{"formula": "Sc3InN4", "sg": "C2/m, monoclinic", "xc": "GGA-PBE", "ε(0)": 50.0}
{"formula": "TiSeTe", "sg": "Pm, monoclinic", "xc": "optB88-vdW", "DOS near EF (about ±0.4 eV) [states/eV per atom]": 0.415}
{"formula": "Cs2AgGaCl6", "sg": "P-3m1", "case": "+2.4% uniaxial strain along [0001], other dimensions held", "xc": "SCAN", "me* [mₑ]": 0.79}
{"formula": "AuLi5Cl6", "sg": "R3", "xc": "GGA-PBE", "V/N [Å3/atom]": 21.9}
{"formula": "RuO4", "sg": "C2/c", "xc": "r²SCAN+D3(BJ)", "a-axis lattice constant [Å]": 9.143, "unit-cell parameter b [Å]": 4.307, "c-axis length [Å]": 8.270, "theoretical density [g/cm^3]": 3.767, "average nearest-neighbour interatomic distance [Å]": 1.688, "conventional unit-cell parameter β [degrees]": 116.7, "experiment": "density 3.29 g/cm³ (monoclinic, 298 K)"}
{"formula": "LuGa3O6", "sg": "Cm, monoclinic", "xc": "GGA-PBEsol", "theoretical minimum direct band gap [eV]": 2.244}
{"formula": "cubic SrRuO3", "sg": "Pm-3m, cubic", "xc": "WC", "V/N [Å3/atom]": 12.1, "experiment": "SrRuO3 (Pnma): volume 12.08 Å³/atom (diffraction)"}
{"formula": "BaSr2Ta3O9", "sg": "P4/mmm, tetragonal", "xc": "MACE-MPA-0 (machine-learned potential)", "formation energy [eV atom⁻¹]": -3.01}
{"formula": "wurtzite-derived orthorhombic ZnSnN2", "sg": "Pna2_1, orthorhombic", "xc": "r²SCAN", "formation energy [eV atom⁻¹]": -0.09}
{"formula": "fcc Rh", "xc": "r²SCAN", "DOS near EF (about ±0.2 eV) [states/eV per atom]": 1.244, "mean magnitude of the group velocity on the Fermi surface [10⁵ m/s]": 6.342, "Hill shear modulus [GPa]": 163.9, "polycrystalline Young's modulus (Hill) [GPa]": 412.1, "c11 [GPa]": 448.0, "c12 [GPa]": 199.8, "experiment": "shear modulus 149 GPa, Young's modulus 379 GPa (293 K, low reliability), C11 412.6 GPa (single crystal, 300 K), C12 194 GPa (fcc, 300 K)"}
{"formula": "InAlS3", "sg": "R-3c, rhombohedral", "xc": "GGA-PBE", "orientationally averaged effective hole mass (harmonic average) [mₑ]": 0.288}
{"formula": "α-LiGaO2", "xc": "GGA-PBEsol", "remark": "without LO-TO splitting", "top zone-centre optical mode [1/cm]": 565}
{"formula": "NbFeSb half-Heusler", "xc": "PBE+U", "bulk modulus B0 [GPa]": 167}
{"formula": "CrNbO4", "sg": "Cmmm, orthorhombic", "case": "constrained to the TiNbO4 lattice", "xc": "LDA", "theoretical band gap [eV]": 0.00, "experiment": "unstrained CrNbO4 (alloy, P42/mnm): band gap 2.39 eV (UV-vis diffuse reflectance)"}
{"formula": "Na6Fe2O5", "sg": "P42/mnm", "xc": "PBE+U", "formation energy [eV atom⁻¹]": -1.50}
{"formula": "γ-GaSe", "sg": "R3m, rhombohedral", "xc": "r²SCAN", "me* [mₑ]": 0.14, "experiment": "GaSe (phase not stated): electron mass 0.5 m_e (in the basal plane)"}
{"formula": "Mn2AlB2 MAB phase", "sg": "Cmmm", "case": "+1% uniaxial strain along [100]", "xc": "r²SCAN", "magnetic moment [μ_B/atom]": 0.82}
{"formula": "Y2Sc3InN6", "sg": "P3m1, trigonal", "xc": "SevenNet-l3i5 (machine-learned potential)", "softest optical mode frequency at q = 0 (negative if unstable) [1/cm]": 76.49}
{"formula": "In2GaN2As", "sg": "Imm2", "xc": "MACE-MPA-0 (machine-learned potential)", "softest optical mode frequency at q = 0 (negative if unstable) [1/cm]": 86.38}
{"formula": "PdNiSi2", "sg": "P4mm, tetragonal", "xc": "GGA-PBEsol", "DOS near EF (about ±0.2 eV) [states/eV per atom]": 0.271, "mean magnitude of the group velocity on the Fermi surface [10⁵ m/s]": 6.463}
{"formula": "Bi2FeAlS6", "sg": "R3", "xc": "rSCAN", "orientationally averaged effective hole mass (harmonic average) [mₑ]": 1.004, "max. atomic spin moment ms [μB]": 3.727}
{"formula": "Li4CaSe2I2", "sg": "P4/mmm, tetragonal", "xc": "MACE-MPA-0 (machine-learned potential)", "formation energy [eV atom⁻¹]": -1.35}
{"formula": "zinc-blende ZnSe", "xc": "HSE06@PBE", "theoretical band gap [eV]": 2.37, "experiment": "band gap 2.82 eV (zincblende, direct)"}
{"formula": "NaPO3", "sg": "R3m, rhombohedral", "case": "constrained to the AgPO3 lattice", "xc": "GW (G0W0@PBEsol)", "theoretical band gap [eV]": 5.66}
{"formula": "WZrSe4", "case": "sheet", "xc": "vdW-DF-C09", "DOS near EF (about ±0.2 eV) [states/eV per atom]": 0.503}
{"formula": "SrTeO3", "sg": "P2_1/m, monoclinic", "xc": "GGA-PBEsol", "V/N [Å3/atom]": 16.1, "experiment": "SrTeO3 (C2): volume 17.89 Å³/atom (295 K, diffraction)"}
{"formula": "NiAg3", "sg": "Pm-3m, cubic", "xc": "PET-OMat-S (machine-learned potential)", "polycrystalline P-wave velocity [km s⁻¹]": 3.884, "transverse sound velocity vt of the polycrystalline aggregate [km s⁻¹]": 1.779, "θD^el [K]": 237.0}
{"formula": "AlGa2N3", "sg": "Cmc2_1, orthorhombic", "case": "+1.2% [010] uniaxial strain", "xc": "GGA-PBEsol", "theoretical minimum direct band gap [eV]": 2.592, "experiment": "AlGa2N3 (alloy, P63mc): band gap 4.09 eV (film, photoluminescence peak)"}
{"formula": "LaP5", "sg": "P2_1/m, monoclinic", "case": "biaxially strained by +1.5% in the (001) plane", "xc": "MACE-MPA-0+D3(BJ) (machine-learned potential)", "remark": "doubtful: it relaxed to a cell whose proportions differ from the given one's by over 8%", "V/N [Å3/atom]": 19.6}
{"formula": "FePd2Pt", "sg": "Pmmm, orthorhombic", "case": "-1.6% [010] uniaxial strain", "xc": "GGA-PBEsol", "longest Pt bond length in the first coordination shell [Å]": 2.747, "strain averaged over the two transverse directions [%]": 0.649}
{"formula": "CoAg", "sg": "P-6m2, hexagonal", "case": "-3.6% [11-20] uniaxial strain", "xc": "GGA-PBEsol", "DOS near EF (about ±0.2 eV) [states/eV per atom]": 1.138, "mean magnitude of the group velocity on the Fermi surface [10⁵ m/s]": 2.943, "spin polarization ratio near the Fermi energy [%]": -73.79, "max. atomic spin moment ms [μB]": 1.750}
{"formula": "RhPtAl2", "sg": "C2/m, monoclinic", "xc": "GGA-PBEsol", "remark": "without LO-TO splitting", "top zone-centre optical mode [1/cm]": 337}